DFT results

tetragonal KScAg4O4 (I-4m2, #119), pressure: 5 GPa; r²SCAN; CBM effective mass 0.38 m_0
rhombohedral CoPd (R-3m, #166), uniaxially strained by -1% along [0001]; PBEsol; average volume per atom 12.7 Å³ per atom
orthorhombic GeTiO4 (Cmmm, #65); HSEsol; calculated direct gap Eg,dir 2.794 eV
tetragonal ordered Zr0.5Ti0.5O2 (I-4m2, #119), uniaxially strained by +0.5% along [110]; SevenNet-l3i5 (machine-learned potential) (remark: without LO-TO splitting); top zone-centre optical mode 635 1/cm [expt.: unstrained Zr0.5Ti0.5O2 (zirconium titanate, Zr/Ti disordered, Pbcn): highest zone-centre phonon 790 cm⁻¹ (powder, Raman spectroscopy)]